Crystal; Space group; Case; observed; Method; Remark; Result
trigonal Cd6S5Se; P-3m1, trigonal; -; -; PBE+D3; doubtful; density of states within about 0.4 eV of the Fermi energy 0.081 states/eV per atom
pyrite-type palladium diselenide; -; (100) surface plane, 15.8 Å thick film; PdSe2 (puckered pentagonal layered, Pbca): work function 4.88 eV (film, 20 layers, Kelvin probe force microscopy); PBEsol; -; E_vac − EF 4.89 eV
monoclinic AlGa5P6; Cm, monoclinic; (010) surface plane, 17.5 Å thick film; -; PBE; -; "nearest-neighbor distance averaged over all atoms 2.369 Å; separation of the film's two opposite outermost atomic planes 15.98 Å; shortest interatomic distance 2.340 Å"
WSiC2; R3m; (11-20) surface, 9.3 Å film; -; PBE+rVV10L; -; E_vac − EF 4.71 eV
SiS2-type beryllium iodide; -; B on the Be site (B_Be), dopant: B, 10%; -; PBEsol+D3(BJ); -; largest single-site spin moment (m_max) 0.117 μ_B
In; -; (111) film, about 10 Å thick, with Mg for the outermost In; -; PBE; doubtful; density of states within about 0.2 eV of the Fermi energy 0.376 states/eV per atom
tetragonal FeYAsS; P4/nmm, tetragonal; -; -; PBE; -; "lattice parameter along the a axis 4.449 Å; c 7.990 Å; mass per unit volume 5.285 g/cm³; nearest-neighbor distance averaged over all atoms 2.529 Å; shortest interatomic distance 2.398 Å"
monoclinic Cu3In2AlO6; C2/m, monoclinic; (100) surface plane, 14.3 Å thick film; -; PBE; -; surface energy per unit area 1.59 J/m²